As measured, Nb (Im-3m) has a bulk modulus of 170 GPa. According to PBE, niobium metal (Nb) has a bulk modulus K of 170 GPa.
At the SevenNet-l3i5 (machine-learned potential) level, ordered SrZr0.5Hf0.5O3 (space group Pmm2) shows a bulk modulus K of 144 GPa.
As measured, TiS2 (P-3m1) has a bulk modulus of 45.9 GPa. At the optB88-vdW level, titanium(IV) sulfide (TiS2) (space group P-3m1) shows a bulk modulus K of 45 GPa.
According to MACE-MPA-0 (machine-learned potential), Ga6PAs5 (space group P3m1) has a bulk modulus K of 70 GPa.
According to MACE-MPA-0 (machine-learned potential), Co2RuNi (space group P-6m2) (remark: not the ground state) has a bulk modulus K of 214 GPa.
In experiments on SnS (Pnma), the bulk modulus is 36.6 GPa (synchrotron powder XRD under pressure). At the r2SCAN level, tin(II) sulfide (SnS) (space group Pnma) (remark: doubtful: it relaxed to a cell whose proportions differ from the given one's by over 8%) shows a bulk modulus K of 26 GPa.
According to GFN1-xTB (tight binding), AlGa3SbP3 (space group R3m) has a bulk modulus K of 68 GPa.
According to PET-OMat-S (machine-learned potential), Li2LaPb (space group Fm-3m) has a bulk modulus K of 37 GPa.